{"compound": "Ta-Zr-W compound Ta₃ZrW₂", "space_group": "#123", "method": "r²SCAN", "remark": "without LO-TO splitting", "highest optical phonon frequency at Γ [cm-1]": 185}
{"compound": "metacinnabar (HgS)", "system": "+1% uniaxial deformation along [001]", "method": "optPBE-vdW", "lowest ω_opt(Γ) (< 0 if imaginary) [cm-1]": 148.5}
{"compound": "RbNa2As", "space_group": "R-3m", "method": "HSE06", "calculated minimum direct band gap [eV]": 0.532}
{"compound": "Al₄Sn₂TeS", "space_group": "#82", "method": "HSE06", "mean atomic volume [A^3/atom]": 27.4}
{"compound": "Ag2CoSnS4", "space_group": "I-42m", "method": "HISS", "maximum local spin moment [μB]": 2.646}
{"compound": "MgCN₂", "space_group": "#194", "system": "under +6.75% shear between [11̄00] and [0001]", "method": "MACE-MPA-0 (machine-learned potential)", "strain energy [meV/atom]": 2.143, "shear component of the stress tensor [GPa]": 1.059}
{"compound": "Cu-Pb-Bi compound CuPbBi", "space_group": "#216", "method": "optB88-vdW", "remark": "without LO-TO splitting", "highest optical phonon frequency at Γ [cm-1]": 96}
{"compound": "potassium chloride KCl", "space_group": "#194", "method": "HSE06", "calculated minimum direct band gap [eV]": 5.979, "experimental value": "KCl (Fm-3m): band gap = 8.7 eV (single crystal, direct)"}
{"compound": "sodium cadmium aluminum selenide NaCd₂AlSe₄", "space_group": "#82", "system": "at 2 GPa", "method": "r²SCAN", "lowest ω_opt(Γ) (< 0 if imaginary) [cm-1]": 39.95, "mean electronic dielectric constant ε∞": 5.234, "polarization-averaged long-wavelength refractive index": 2.288, "birefringence (ne − no)": -0.016}
{"compound": "potassium strontium bismuth bromide KSrBiBr₆", "space_group": "#149", "method": "HSE06", "remark": "doubtful", "effective mass of electrons [m_0]": 1.06}
{"compound": "Zn-Rh-In compound ZnRh₂In", "space_group": "#225", "system": "with the lattice vectors of LiRh₂In", "method": "HSE06", "remark": "without LO-TO splitting", "highest optical phonon frequency at Γ [cm-1]": 214}
{"compound": "TiV3O6", "space_group": "R3", "method": "PET-OMat-S (machine-learned potential)", "mean atomic volume [A^3/atom]": 10.8}
{"compound": "Hf4CuGa", "space_group": "I422", "method": "r²SCAN", "lowest ω_opt(Γ) (< 0 if imaginary) [cm-1]": 81.37}
{"compound": "ZnPb2Sn2Te5", "space_group": "Imm2", "method": "PBEsol", "lowest ω_opt(Γ) (< 0 if imaginary) [cm-1]": -84.40}
{"compound": "Sc₄Te₅Se", "space_group": "#5", "method": "AM05", "mean atomic volume [A^3/atom]": 28.7}
{"compound": "palladium thallium fluoride PdTl₂F₆", "space_group": "#225", "system": "ε = -2.25% along [110], all other strain components zero", "method": "HSE06", "calculated minimum direct band gap [eV]": 2.937}
{"compound": "Ca-Cu-Ni compound Ca₂CuNi₂", "space_group": "#71", "method": "PET-OMat-S (machine-learned potential)", "heat of formation [eV per atom]": -0.17}
{"compound": "CdHg3SSeTe2", "space_group": "Amm2", "method": "PET-OMAD-S (machine-learned potential)", "bulk modulus [GPa]": 46}
{"compound": "3R-NbS2", "space_group": "R3m", "method": "GFN1-xTB (tight binding)", "remark": "doubtful: it relaxed to a cell whose proportions differ from the given one's by over 8%", "DOS within ~0.2 eV of EF [states/eV per atom]": 1.407, "⟨vF⟩ [10⁵ m/s]": 1.156}
{"compound": "Lu-Y-In-Ga compound LuYInGa", "space_group": "#99", "method": "HSE06", "remark": "doubtful", "DOS within ~0.2 eV of EF [states/eV per atom]": 0.362, "⟨vF⟩ [10⁵ m/s]": 6.371}
{"compound": "β-WP₂", "system": "-2% biaxial strain parallel to (100)", "method": "MS2", "DOS within ~0.2 eV of EF [states/eV per atom]": 0.191}
{"compound": "strontium arsenide Sr₃As₂", "space_group": "#164", "method": "r²SCAN", "remark": "doubtful: it relaxed to a cell whose proportions differ from the given one's by over 8%", "ε(0)": 14.9}
{"compound": "potassium copper fluoride KCuF₂", "space_group": "#166", "method": "r²SCAN", "remark": "doubtful", "direction-averaged hole mass mh (harmonic mean) [m_0]": 5.154}
{"compound": "titanium oxide TiO₂", "space_group": "#72", "method": "PBEsol", "lowest ω_opt(Γ) (< 0 if imaginary) [cm-1]": 20.02, "mean electronic dielectric constant ε∞": 3.537, "polarization-averaged long-wavelength refractive index": 1.881, "experimental value": "TiO2 (phase not stated): refractive index = 2.9 (at 488 nm, 298 K); TiO2 (rutile, P42/mnm): electronic permittivity = 7.37 (weighted mean over directions)"}
{"compound": "molybdenum tungsten nitride Mo₃WN₂", "space_group": "#25", "system": "+2% uniaxial deformation along [001]", "method": "HSE06", "mean atomic volume [A^3/atom]": 11.9}
{"compound": "K₂Li₄LaAcAs₄", "space_group": "#12", "system": "+0.5% biaxial strain parallel to (001)", "method": "HSE06", "calculated Eg [eV]": 1.49}
{"compound": "Al₂BP₃", "space_group": "#156", "system": "-0.5% biaxial strain parallel to (0001)", "method": "r²SCAN", "strain energy [meV/atom]": 0.609, "mean biaxial stress (tension positive) [GPa]": -1.062}
{"compound": "Co-Pt-Al compound CoPtAl₂", "space_group": "#4", "method": "LDA", "calculated Eg [eV]": 0.00}
{"compound": "Ta₄P₄Te₃Se", "space_group": "#5", "method": "SG4", "DOS within ~0.4 eV of EF [states/eV per atom]": 0.450, "E_mix (ref. TaPSe and TaPTe, both Immm) [meV/atom]": 15.80}
{"compound": "B2CTe", "space_group": "I-42d", "method": "MN12-L", "direction-averaged hole mass mh (harmonic mean) [m_0]": 0.364}
{"compound": "fluorite-type NiSi₂", "method": "LDA", "mean atomic volume [A^3/atom]": 12.8, "experimental value": "volume = 13.17 Å³/atom (diffraction)"}
{"compound": "BaSrCaWO₆", "space_group": "#82", "method": "r²SCAN", "ρ_calc [g/cm³]": 6.266, "mean nearest-neighbour (NN) spacing [Å]": 2.117, "cell parameter a [Å]": 5.846, "lattice parameter c [Å]": 8.451, "average nearest-neighbor distance around Ba (CN = 12) [Å]": 2.966, "average nearest-neighbor distance around Sr (CN = 12) [Å]": 2.957}